Computed values

| compound | symmetry | theory | atomic volume [A^3/atom] | measured |
|---|---|---|---|---|
| MgAl | R-3m, no. 166 | PBE | 19.6 | - |
| ordered Sn0.5Ge0.5O2 | Pmmm, no. 47 | r2SCAN | 10.8 | - |
| orthorhombic NiGe | Pnma | vdW-DF-cx | 13.5 | volume 13.40 Å³/atom (diffraction) |
| PbSnSeTe | R3m, no. 160 | MACE-MPA-0 (machine-learned potential) | 31.7 | - |